First-principles data

Calculations on Mo5SrO8 (space group #14) with HSE yield a calculated energy band gap of 0.72 eV.

Calculations on the (010) facet of NbZr2C3 (space group #62) (slab: large) with the study of adsorption in BEEF-vdW (on RPBE's structures) yield a standard deviation σ_BEEF of the binding energy of adsorbed CO of 0.30 eV.

With the study of adsorption in HSE06 (starting from r2SCAN's structures), we obtain for the (001) facet of Cu3PdSm4 (space group #25) (slab: large) a HSE06 adsorption energy of CO of -1.803 eV.

With r²SCAN, we obtain for the (010) surface of Ca2Rh3Si5 (space group Ibam) a γ_surf of 1.28 J/m^2.

With r²SCAN, we obtain for Sn8CrZn7Cu16Se24S8 (space group #1) a calculated energy band gap of 0.00 eV.

Calculations on the (110) facet of AlIn3As4 (space group #121) with r²SCAN yield a γ_surf of 0.64 J/m^2.

With r²SCAN, we obtain for Mo4N3 (space group Imm2) a formation energy from the elements of -0.47 eV/atom.

With HSE, we obtain for BiInSe (space group Pnma) a magnetic moment per atom of 0.00 μ_B/atom.

With r²SCAN, we obtain for Rh3Ti2Ca (space group #123) a D_calc of 7.43 g/cm³, a decomposition energy ΔE_d (compound minus competing phases) of -20 meV per atom, an E_coh of 5.37 eV/atom and a DOS at the Fermi level of 0.63 per eV per atom.

Calculations on MoScO2 (space group #15) with r2SCAN+U yield a magnetic moment per atom of 0.00 μ_B/atom.

Calculations on ZnMg2O3 (space group #139) with r2SCAN, averaged at 300 K, over all directions yield a mean hole effective mass m_h* of 0.88 m0.

With r²SCAN, we obtain for antiperovskite PbCa3N a highest magnetic moment on any atom of 0.20 μB, a saturation magnetic polarisation J_s of 0.05 T and a magnitude of the spin polarisation of the Fermi-level density of states of 35 %.

With r²SCAN, we obtain for the (11-20) facet of RuMg3O6 (space group #148) a γ_surf of 1.05 J/m^2.

With HSE, we obtain for Zn3Ta2O8 (space group C2/c) a calculated smallest direct band-gap energy E_g,dir of 5.45 eV. In experiments on it, the band gap is 4.5 eV (powder, UV-Vis diffuse reflectance).

Calculations on Bi2Mn2Ba2O (space group #194) with r²SCAN yield a flatness of the Wulff construction of 1.

With r2SCAN+rVV10, we obtain for the (150) facet of beta-molybdenum monoboride (space group #63) a γ_surf of 3.39 J/m^2.

With r²SCAN, we obtain for the (012) facet of Mo4Sr5Ba7N16 (space group #4) (remark: may be polar) a γ_surf of 0.95 J/m^2.

With r²SCAN, we obtain for LiTmCu4 (space group F-43m) a D_calc of 8.24 g/cm³, a decomposition energy ΔE_d (compound minus competing phases) of -6 meV per atom and a DOS at the Fermi level of 0.62 per eV per atom.

Calculations on GaFe8 (space group #139) with r²SCAN yield a D_calc of 7.97 g/cm³, a decomposition energy ΔE_d (compound minus competing phases) of 18 meV per atom, an E_coh of 4.50 eV/atom and a DOS at the Fermi level of 0.54 per eV per atom.

With r2SCAN+rVV10, we obtain for TlNdTe4 (space group P4/nbm) a bulk modulus B of 35 GPa.

Calculations on SbBF8 (space group #14) with r2SCAN+rVV10 yield a calculated energy band gap of 5.41 eV.

Calculations on AuSr2Ge2 (space group #12) with DFT-LDA yield a formation energy from the elements of -0.72 eV/atom.

With r²SCAN, we obtain for the (20-21) facet of Al3Pd2La (space group #191) a γ_surf of 1.44 J/m^2.

Calculations on a neutral Ni vacancy in UNi4Pt (space group F-43m) with r²SCAN yield a total magnetic moment difference (cell with one vacancy minus perfect cell) of -0.44 μB.